DFT results

TlAlSb$_2$ (thallium aluminum antimonide) (P$\bar{4}$m2, no. 115) by MACE-MPA-0+D3(BJ) (machine-learned potential) (remark: without LO-TO splitting) => highest zone-center phonon frequency 286 cm⁻¹
Cu$_6$MgO$_4$ (copper magnesium oxide) (P6$_3$mc, no. 186) by rigid-ion Morse (force field) (remark: doubtful: it relaxed to a cell whose proportions differ from the given one's by over 8%; without LO-TO splitting) => highest zone-center phonon frequency 844 cm⁻¹
MgHgZnS$_3$ (magnesium mercury zinc sulfide) (P3m1, no. 156), (0001) plane strained biaxially by -0.8% by DFT (PBEsol) (remark: without LO-TO splitting) => highest zone-center phonon frequency 368 cm⁻¹
Ga$_2$O$_2$Se (I4/mmm, no. 139) by DFT-LDA (remark: without LO-TO splitting) => highest zone-center phonon frequency 652 cm⁻¹
CdHgSe$_2$ (cadmium mercury selenide) (Pmn2$_1$, no. 31) by Stillinger-Weber (force field) (remark: without LO-TO splitting) => highest zone-center phonon frequency 249 cm⁻¹
BiIn$_3$O$_6$ (bismuth indium oxide) (R3, no. 146) by DFT-LDA (remark: without LO-TO splitting) => highest zone-center phonon frequency 595 cm⁻¹
AlSb (aluminum antimonide), in the GaSb lattice by PBE+SOC (remark: without LO-TO splitting) => highest zone-center phonon frequency 307 cm⁻¹ [measured: unstrained AlSb (F-43m): highest zone-centre phonon 319 cm⁻¹ (infrared reststrahlen reflectivity)]
Ir$_4$GeSi (P$\bar{6}$m2, no. 187) by MACE-MPA-0 (machine-learned potential) (remark: without LO-TO splitting) => highest zone-center phonon frequency 281 cm⁻¹
SrLaInO$_4$ (strontium lanthanum indium oxide) (I4mm, no. 107) by DFT (PBEsol) (remark: without LO-TO splitting) => highest zone-center phonon frequency 704 cm⁻¹
B2 AlRu, -3% strain applied along the [111] axis by DFT (PBE) (remark: without LO-TO splitting) => highest zone-center phonon frequency 356 cm⁻¹
GaAlAsSb (P3m1, no. 156), (0001) plane strained biaxially by -0.8% by DFT (PBE) (remark: without LO-TO splitting) => highest zone-center phonon frequency 318 cm⁻¹
InGaAlP3 (Imm2) by PET-OMat-S (machine-learned potential) (remark: without LO-TO splitting) => highest zone-center phonon frequency 419 cm⁻¹
Mg$_3$P$_2$ (magnesium phosphide) (Pn$\bar{3}$m, no. 224) by r²SCAN+D3(BJ) (remark: without LO-TO splitting) => highest zone-center phonon frequency 398 cm⁻¹
intermetallic W$_6$PtAl (Pm$\bar{3}$, no. 200) by PET-OMAD-S (machine-learned potential) (remark: without LO-TO splitting) => highest zone-center phonon frequency 336 cm⁻¹
Al$_3$As$_2$Sb (P3m1, no. 156), -1.5% strain applied along the [0001] axis by DFT (PBEsol) (remark: without LO-TO splitting) => highest zone-center phonon frequency 373 cm⁻¹
CaMg2As2 (P-3m1) by r2SCAN meta-GGA (remark: without LO-TO splitting) => highest zone-center phonon frequency 284 cm⁻¹
BeCdHgSe$_3$ (beryllium cadmium mercury selenide) (P3m1, no. 156) by PET-OMat-S (machine-learned potential) (remark: without LO-TO splitting) => highest zone-center phonon frequency 506 cm⁻¹
Ba2SbTaO6 (R-3) by DFT (PBEsol) (remark: without LO-TO splitting) => highest zone-center phonon frequency 754 cm⁻¹
TaSnSe$_4$ (tantalum tin selenide) (P2/m, no. 10) by rev-vdW-DF2 (remark: without LO-TO splitting) => highest zone-center phonon frequency 207 cm⁻¹
SnS$_2$ (tin sulfide) (Fd$\bar{3}$m, no. 227) by DFT-LDA (remark: without LO-TO splitting) => highest zone-center phonon frequency 319 cm⁻¹ [measured: SnS2 (P-3m1): highest zone-centre phonon 339 cm⁻¹ (single crystal, room-temperature far-infrared reflectivity)]
Hf2TiS3Se3, sheet, +2% biaxial strain in its plane by PET-OMat-S+D3(BJ) (machine-learned potential) (remark: without LO-TO splitting) => highest zone-center phonon frequency 311 cm⁻¹
GaAlNP (Pmm2, no. 25) by r2SCAN meta-GGA (remark: without LO-TO splitting) => highest zone-center phonon frequency 579 cm⁻¹
GaP (gallium phosphide) (R$\bar{3}$m, no. 166) by PBE+D3(BJ) (remark: without LO-TO splitting) => highest zone-center phonon frequency 467 cm⁻¹ [measured: GaP (F-43m): highest zone-centre phonon 364.2 cm⁻¹ (far-infrared ellipsometry)]
intermetallic CoCu$_3$ (Pm$\bar{3}$m, no. 221) by DFT (PBE) (remark: without LO-TO splitting) => highest zone-center phonon frequency 245 cm⁻¹
ZrSiC$_2$ (Pm, no. 6) by PET-OMat-S (machine-learned potential) (remark: without LO-TO splitting) => highest zone-center phonon frequency 881 cm⁻¹
hexagonal Li$_3$Sb (P6$_3$/mmc, no. 194), in the Li$_3$Bi lattice by DFT (PBEsol) (remark: without LO-TO splitting) => highest zone-center phonon frequency 399 cm⁻¹
intermetallic VRu (Pm$\bar{3}$m, no. 221), in the VFe lattice by PET-OMat-S (machine-learned potential) (remark: without LO-TO splitting) => highest zone-center phonon frequency 215 cm⁻¹
GeSc$_2$Se$_2$Te$_2$ (Imm2, no. 44) by PET-OMAD-S (machine-learned potential) (remark: without LO-TO splitting) => highest zone-center phonon frequency 238 cm⁻¹
delafossite LuAgO$_2$, +1.5% strain applied along the [11$\bar{2}$0] axis by PET-OMat-S (machine-learned potential) (remark: without LO-TO splitting) => highest zone-center phonon frequency 596 cm⁻¹
NbMoN2 (P-6m2) by DFT (PBE) (remark: without LO-TO splitting) => highest zone-center phonon frequency 582 cm⁻¹
LiAsO$_2$ (R$\bar{3}$m, no. 166) by MACE-MPA-0 (machine-learned potential) (remark: without LO-TO splitting) => highest zone-center phonon frequency 422 cm⁻¹
TaVWC$_3$ (tantalum vanadium tungsten carbide) (Imm2, no. 44) by MACE-MPA-0 (machine-learned potential) (remark: without LO-TO splitting) => highest zone-center phonon frequency 631 cm⁻¹